A (100)-cut slab of BiMgK (about 7 Å thick (on the ordered crystal's own axes), with Tl for the outermost K) was studied in PBE+rVV10L, where its electron affinity equals 4.19 eV. Within optB88-vdW, GaIn₃As₂Sb₂ (010) [#8] (6.6 Å film) is found to have an electron affinity of 4.42 eV. A sheet of alpha-GeSe [Pnma] (1 layer) was studied in DFT (LDA), where its electron affinity equals 3.71 eV. In the lab, GeSe (Pnma) shows an electron affinity of 4.27 eV (ionisation energy less the band gap). Within DFT (LDA), a 2D sheet of TiZnSb₂ [#160] (2 layers) (remark: doubtful) is found to have an electron affinity of 4.64 eV.